Q: What does r²SCAN give for orthorhombic LiSi$_8$ (Pmm2)?
A: The energy of formation is 0.06 eV/atom.

Q: What does r²SCAN give for Sb2S2ICl (Pmc21)?
A: The mean electron mass is 0.55 m_e.

Task: estimate the DD-r²SCANH with spin-orbit coupling result for monoclinic SrBeF$_4$ (P2$_1$/c).
Answer: computed band gap 13.72 eV

Q: What does HSE give for monoclinic GeAs (C2/m)?
A: The computed band gap is 0.73 eV.
In experiments on GeAs (C2/m), the band gap is 0.8 eV (monoclinic layered, single crystal, 77 K, scanning tunnelling spectroscopy).